Simulation summary

r²SCAN predicts that MnLi17N6 (#71) has a formation energy from the elements of -0.45 eV/atom.
r2SCAN+rVV10 predicts that SnGe4Si (#86) has a formation energy from the elements of 0.12 eV/atom.
r2SCAN+rVV10 predicts that MgCu2Na2Si2Se6 (#5) has a formation energy from the elements of -0.79 eV/atom.
r2SCAN+rVV10 gives GeSi4H2Br (#12) a formation energy from the elements of -0.09 eV/atom.
r2SCAN+rVV10 predicts that MoTaKSe4 (#25) has a formation energy from the elements of -1.04 eV/atom.
r²SCAN gives YAgSn (F-43m) a formation energy from the elements of -0.62 eV/atom.
r²SCAN predicts that Ni5Co (#123) has a formation energy from the elements of 0.00 eV/atom.
r²SCAN predicts that D024 Pd3Hf has a formation energy from the elements of -0.89 eV/atom. Experiment gives Pd3Hf (P63/mmc) a formation enthalpy of -354 kJ/mol, or -0.9172 eV/atom (powder, direct synthesis calorimetry).